zinc-blende ZnSe (F-43m): theory against experiment

Lattice constant a. Calculations give 5.636 Å with DFT (PBEsol), 5.656 Å with PBE+D3, 5.644 Å with MS2, 5.736 Å with DFT (PBE), 5.654 Å with AM05, 5.65 Å with PBE+D3(BJ), 5.662 Å with vdW-DF-cx, 5.565 Å with DFT (LDA), 5.665 Å with DFT (r2SCAN), 5.781 Å with B3LYP, 5.697 Å with PBE0, 5.648 Å with SCAN, 5.701 Å with hybrid DFT (HSE06) and 5.776 Å with BEEF-vdW. Measurements give 5.67 Å (zincblende, 300 K), 5.668 Å (cubic, 300 K), 5.669 Å (300 K) and 5.667 Å (cubic).

Lattice thermal conductivity at 300 K. Calculations give 15.86 W/(m K) with PET-OMat-S (machine-learned potential), 19.7 W/(m K) with Boltzmann equation in r2SCAN, 21.7 W/(m K) with PET-OMAD-S+D3(BJ) (machine-learned potential), 22.45 W/(m K) with PET-MAD-S 1.6+D3(BJ) (machine-learned potential), 19.2 W/(m K) with Boltzmann equation in the hybrid HSE06, by the Boltzmann equation in HSE06, 18.4 W/(m K) with PET-OMAD-S (machine-learned potential), 19.53 W/(m K) with DFT (PBEsol), 20.8 W/(m K) with Boltzmann equation in r2SCAN+rVV10, 21.65 W/(m K) with PET-MAD-S 1.6 (machine-learned potential) and 19.73 W/(m K) with DFT (r2SCAN). In the lab it is 18 W/(m K) (thermal conductivity, cubic, single crystal), 0.19 W/(cm K), or 19 W/(m K) (thermal conductivity, 300 K, lattice part) and 17.31 W/(m K) (thermal conductivity, 295 K, photopyroelectric diffusivity and effusivity).

Electronic dielectric constant. Calculations give 6.393 with r2SCAN+D3(BJ)-ATM, 7.52 with DFT (LDA), 6.389 with r2SCAN+D3(BJ), 6 with PBE0, 7.44 with DFT (PBEsol), 6.06 with r2SCAN shifted to the HSE06 gap, 7.03 with revPBE+D3, 6.23 with B3LYP, 6.39 with r2SCAN, on the r2SCAN+D4 structure, 5.123 with HLE16, 6.03 with hybrid DFT (HSE06), 6.39 with r2SCAN, on the r2SCAN+rVV10 structure, 7.37 with DFT (PBE) and 6.06 with r2SCANh. In the lab it is 6.2 (zincblende, 300 K).

Poisson's ratio. Calculations give 0.308 with vdW-DF-cx, 0.308 with DFT (PBEsol), 0.298 with DFT (r2SCAN), 0.312 with WC, 0.29 with PBE+U, 0.294 with DFT (PBE), 0.286 with PET-OMat-S (machine-learned potential), 0.31 with DFT (LDA), 0.295 with hybrid DFT (HSE06), 0.281 with LAK, 0.304 with vdW-DF3-opt2, 0.309 with r2SCAN+rVV10, 0.311 with PBE+D3(BJ) and 0.296 with PBE0. Measurements give 0.29, 0.28 (zinc blende), 0.306 (polycrystal, ultrasonic pulse-echo overlap) and 0.298 (isotropic average of measured elastic constants).

Static dielectric constant. Calculations give 9.75 with revPBE+D3, 9.95 with B3LYP, 10.1 with DFT (LDA), 9.26 with r2SCAN+D3, 9.257 with r2SCAN+D3(BJ), 11 with revPBE, 9.12 with PBE0, 9.458 with LDA+U, 10.3 with DFT (PBEsol), 9.3 with r2SCAN+rVV10, 8.7 with HSE06+D3, 9.47 with DFT (r2SCAN), 9.2 with hybrid DFT (HSE06) and 10.8 with DFT (PBE). In the lab it is 9.1 (clamped) and 8.8.

Cohesive energy. Calculations give 2.58 eV/atom with DFT (PBE), 2.868 eV/atom with AFQMC, 3.02 eV/atom with r2SCAN+rVV10, 2.65 eV/atom with RPA, on the r2SCAN structure, 2.75 eV/atom with diffusion Monte Carlo, on the r2SCAN structure, 2.88 eV/atom with AFQMC on cohesion (with the RPA's size correction), 2.88 eV/atom with AFQMC, on the r2SCAN structure and 2.85 eV/atom with DFT (r2SCAN). Measurements give 125 kcal/mol, or 2.71 eV per atom, 119.2 kcal/mol, or 2.585 eV per atom (atomization energy per formula unit), 2.58 eV per atom (bulk 3D crystal) and 124.5 kcal/mol, or 2.699 eV per atom.

C44. Calculations give 40.1 GPa with hybrid DFT (HSE06), 42.4 GPa with r2SCAN0, 39.61 GPa with DFT (PBEsol), 30.11 GPa with SevenNet-l3i5 (machine-learned potential), 37.6 GPa with rev-vdW-DF2, 42 GPa with r2SCAN+D3, 40.4 GPa with PBE0, 32.25 GPa with BLYP, 39.13 GPa with MACE-MPA-0+D3(BJ) (machine-learned potential), 37.1 GPa with revTPSS, 37.23 GPa with PBE+U, 42.9 GPa with DFT (LDA), 35.4 GPa with rVV10 and 36.8 GPa with optB88-vdW. Measurements give 40.6 GPa (zinc blende), 39.2 GPa (zinc blende), 40.7 GPa (cubic, single crystal, 298 K) and 40 GPa (zincblende, 298 K).

Volume. Calculations give 23.11 Å³/atom with PBE0, 22.73 Å³/atom with DFT (r2SCAN), 22.89 Å³/atom with revTPSS, 23.83 Å³/atom with optB88-vdW, 23.48 Å³/atom with mBEEF, 23.16 Å³/atom with PBE+U, 22.37 Å³/atom with PET-OMAD-S (machine-learned potential), 22.36 Å³/atom with r2SCAN+D3(BJ)+SOC, 22.4 Å³/atom with DFT (PBEsol), 22.93 Å³/atom with r2SCAN, at 300 K with vibrations, 21.58 Å³/atom with DFT (LDA), 21.65 Å³/atom with PBEsol+D3, 23.59 Å³/atom with DFT (PBE) and 24.51 Å³/atom with RPBE. Measurements give 22.76 Å³/atom (diffraction).

Transverse speed of sound. Calculations give 2.393 km/s with PET-MAD-S 1.6 (machine-learned potential), 2.365 km/s with DFT (LDA), 2.251 km/s with MACE-MPA-0+D3(BJ) (machine-learned potential), 2.31 km/s with DFT (PBE), 2.249 km/s with BLYP, 2.287 km/s with MACE-MPA-0 (machine-learned potential), 2.305 km/s with WC, 2.261 km/s with Stillinger-Weber (force field), 2.248 km/s with rev-vdW-DF2, 2.308 km/s with PBE+D3, 2.41 km/s with DFT (r2SCAN), 2.064 km/s with SevenNet-0+D3(BJ) (machine-learned potential), 2.277 km/s with PET-OMAD-S (machine-learned potential) and 2.321 km/s with DFT (PBEsol). In the lab it is 2.46 km/s.

C11. Calculations give 89.9 GPa with OFR2, 91.2 GPa with r2SCANh, 79.7 GPa with DFT (PBE), 90.6 GPa with DFT (r2SCAN), 86.3 GPa with LAK, 97.43 GPa with DFT (LDA), 87.6 GPa with PBE0, 89.46 GPa with DFT (PBEsol), 71.5 GPa with BLYP, 89.06 GPa with PET-MAD-S 1.6+D3(BJ) (machine-learned potential), 81.1 GPa with B3LYP, 86.5 GPa with hybrid DFT (HSE06), 89.77 GPa with PET-OMAD-S+D3(BJ) (machine-learned potential) and 85.12 GPa with MACE-MPA-0+D3(BJ) (machine-learned potential). Measurements give 82.6 GPa (298 K) and 81 GPa (298 K).